{"compound": "TiHfN", "space_group": "Cmmm", "system": "under biaxial strain of -3% in the (100) plane", "method": "PBE", "volume [Å³ per atom]": 13}
{"compound": "InGa2P2As", "space_group": "Imm2", "method": "PBEsol", "volume [Å³ per atom]": 23}
{"compound": "ordered Ga0.75Al0.25N", "space_group": "P3m1", "method": "LDA", "volume [Å³ per atom]": 11}
{"compound": "ordered Pt2Ge0.5Sn0.5", "space_group": "P-6m2", "method": "PBE", "volume [Å³ per atom]": 17}
{"compound": "ordered W0.25Mo0.75N", "space_group": "P2/m", "system": "+2% [010] uniaxial strain", "method": "PBE", "volume [Å³ per atom]": 10}
{"compound": "HgSn2Pb3S6", "space_group": "P4mm", "system": "under 0.5 GPa", "method": "r2SCAN", "volume [Å³ per atom]": 25}
{"compound": "NaCl-type lithium hydride", "measured": "volume 8.16 Å³/atom (diffraction)", "method": "PBE", "volume [Å³ per atom]": 8}
{"compound": "ordered CdS0.25Se0.25Te0.5", "space_group": "Pm", "system": "under biaxial strain of -1.2% in the (001) plane", "method": "PBEsol", "volume [Å³ per atom]": 30}
{"compound": "wurtzite aluminum antimonide", "system": "under biaxial strain of -2.25% in the (10-10) plane", "measured": "unstrained AlSb (F-43m): volume 28.86 Å³/atom (diffraction)", "method": "PET-MAD-S 1.6+D3(BJ) (machine-learned potential)", "volume [Å³ per atom]": 28}
{"compound": "C15b AuBe5", "measured": "volume 9.44 Å³/atom (diffraction)", "method": "PBE", "volume [Å³ per atom]": 9}
{"compound": "RuTiO4", "space_group": "P-421m", "system": "-0.5% [001] uniaxial strain", "method": "SevenNet-0 (machine-learned potential)", "volume [Å³ per atom]": 11}
{"compound": "VTi2CrC4", "space_group": "C2/m", "system": "under biaxial strain of +0.8% in the (100) plane", "method": "r2SCAN", "volume [Å³ per atom]": 9}